DFT results

| formula | space group | case | method | remark | atomic volume [Å³ per atom] | expt. |
|---|---|---|---|---|---|---|
| PdIr3Ce2Si4 | P-4m2 | - | r²SCAN | doubtful | 17.3 | - |
| Mo2V7 | C2/m | biaxial ε∥ = +0.75%, (100) plane | GGA-PBEsol | - | 13.6 | - |
| Ti2P | Pnma | - | r²SCAN | - | 14.7 | Ti2P (P-62m): volume = 14.75 Å³/atom (diffraction) |
| PbGe3SSe3 | Cm | -2.25% uniaxial strain along [010] | HSE | - | 24.5 | - |